Simulation summary

At the MACE-MPA-0+D3(BJ) (machine-learned potential) level, ordered Ag₂Te₀.₅Se₀.₅ (space group P4mm) shows a volume of 24.7 Å³/atom.
According to PBEsol, TiCu₄Al intermetallic (space group Cmmm) has a bulk modulus of 156 GPa.
According to PET-OMAD-S (machine-learned potential), PNO (space group Cc) ((001) biaxial strain, ε = -1.5%) has a volume of 12.5 Å³/atom.
According to PBEsol, Hf₂Ti₂As (hafnium titanium arsenide) (space group P3̄m1) (remark: without LO-TO splitting) has a highest zone-center phonon frequency of 261 cm-1.
According to vdW-DF, Ti5Ir4Al (space group P4/mmm) has a density of states within about 0.2 eV of the Fermi level of 1.059 states/eV per atom.
At the MACE-MPA-0 (machine-learned potential) level, Ti₂HfGeO₈ (space group Imm2) shows a volume of 10.9 Å³/atom.
At the r2SCAN level, K₂LiAs (potassium lithium arsenide) (space group R3m) (remark: doubtful: two programs disagree under PBEsol) shows a lattice constant c of 17.03 Å.
According to PBEsol, ordered NaAl₀.₅Ga₀.₅S₂ (space group I4̄2m) (at the lattice parameters of Na₂AlGaSe₄) has a calculated band gap of 2.36 eV.
According to r2SCAN, LaBi₄AgS₈ (lanthanum bismuth silver sulfide) (space group R3m) (at the lattice parameters of LaIn₄AgS₈) (remark: without LO-TO splitting) has a highest zone-center phonon frequency of 370 cm-1.
At the HISS+SOC level, ZrZnBi intermetallic (space group I4/mmm) shows a volume of 22.7 Å³/atom.
Experimentally, Sr3V2O8 (R-3m) has a volume of 14.10 Å³/atom (diffraction). At the HSE06 level, palmierite-type strontium orthovanadate shows a volume of 14.1 Å³/atom.
According to BEEF-vdW, CoK₂O₂F (space group P3̄m1) has a mean electron effective mass of 4.21 m_e.
According to LDA, V4Cr (space group R-3m) has a calculated band gap of 0.00 eV.
According to r2SCAN+SOC, TiNbRu intermetallic (space group I4mm) has a volume of 15.8 Å³/atom.
At the r2SCAN level, CuAl2-type iron digermanide ((110) biaxial strain, ε = +2.4%) shows a net magnetic moment of 0.61 μB/atom.
At the HSE06 level, Ta₂CN (space group P3m1) shows a formation energy of -0.39 eV/atom.